Calculated properties

r2SCAN+rVV10 gives Pt2Pb3Se2Te3 (R3m) a volume of 26.1 A^3/atom.
SevenNet-l3i5 (machine-learned potential) gives hexagonal Ti₆SnSb₂ (No. 189) (remark: doubtful: it relaxed to a cell whose proportions differ from the given one's by over 8%) a volume of 18.8 A^3/atom.
DFT-r2SCAN predicts that rhombohedral LaIn₄AgS₈ (No. 160) has a volume of 24.4 A^3/atom.
DFT-PBEsol gives orthorhombic Eu₂Bi₃ (No. 71) a volume of 31.8 A^3/atom.
DFT-HSE06 predicts that tetragonal NiIn₂ (No. 140) has a volume of 18.6 A^3/atom.
DFT-HSE06 predicts that trigonal In₄NAs₃ (No. 156) (at 6 GPa) has a volume of 23.1 A^3/atom.
DFT-PBEsol predicts that trigonal Mg₂HgZnSe₄ (No. 156) has a volume of 25.8 A^3/atom.
DFT-r2SCAN predicts that Ba2NiSi3 (Pmm2) has a volume of 24.6 A^3/atom.
Experimentally, unstrained CoPt (P4/mmm) has a volume of 13.34 Å³/atom (diffraction). SevenNet-l3i5 (machine-learned potential) predicts that fct CoPt (+1% uniaxial strain along [001]) has a volume of 13.6 A^3/atom.
DFT-r2SCAN predicts that tetragonal MoAgZn₂ (No. 123) has a volume of 15.0 A^3/atom.
DFT-HSE06 predicts that Sr2BeAs2 (Cmc21) has a volume of 26.6 A^3/atom.
DFT-r2SCAN gives orthorhombic barium azide (No. 70) a volume of 17.2 A^3/atom.
TM predicts that tetragonal AcAgOS (No. 129) has a volume of 19.4 A^3/atom.
In experiments on CrO2 (P42/mnm), the volume is 9.50 Å³/atom (diffraction). DFT-PBEsol predicts that fluorite-type chromium dioxide (No. 225) has a volume of 8.4 A^3/atom.
Experiment gives Au2Ga (Cmc21) a volume of 16.81 Å³/atom (diffraction). DFT-HSE06 gives hexagonal Au₂Ga (No. 194) a volume of 19.1 A^3/atom.
DFT-HSE06 gives rhombohedral LuInSe₂ (No. 160) (-1% biaxial strain in the (0001) plane) a volume of 27.5 A^3/atom.
rSCAN predicts that HfZr3C4 (Pm-3m) has a volume of 12.9 A^3/atom.
PET-MAD-S 1.6 (machine-learned potential) predicts that hexagonal dipotassium diselenide (No. 187) has a volume of 34.6 A^3/atom.
DFT-HSE06 predicts that trigonal In₃N₂As (No. 156) has a volume of 19.1 A^3/atom.
DFT-HSE06 predicts that tetragonal LaRuGe (No. 129) has a volume of 22.1 A^3/atom.
rVV10 predicts that rhombohedral zirconium(IV) sulfide (No. 166) has a volume of 23.3 A^3/atom.
MACE-MPA-0 (machine-learned potential) predicts that tetragonal Pr₂Sn₂O₅S₂ (No. 139) has a volume of 17.8 A^3/atom.
HSE12s gives trigonal TaNbSi₂C₄ (No. 156) (-3% biaxial strain in the (10-10) plane) a volume of 11.6 A^3/atom.
DFT-PBEsol predicts that rhombohedral Sn₂Ge₂STe₃ (No. 160) (+3% biaxial strain in the (0001) plane) has a volume of 27.5 A^3/atom.